formula & space group & system & observed & method & computed band-gap energy [eV] \\
\hline
NiAs-type MgTe & P63/mmc & (11-20) surface, 8.4 Å film & bulk MgTe (F-43m): band gap 3.67 eV (2 K) & TASK & 3.86 \\
ordered Mg0.5Zn0.5Sc & P4mm & - & - & r2SCAN-L & 0.00 \\
TiRuCoGe & F-43m & - & - & GGA-PBEsol & 0.00 \\
IrCo2Ga & F-43m & (110) slab, 4.1 Å film & - & PBEsol+SOC & 0.00 \\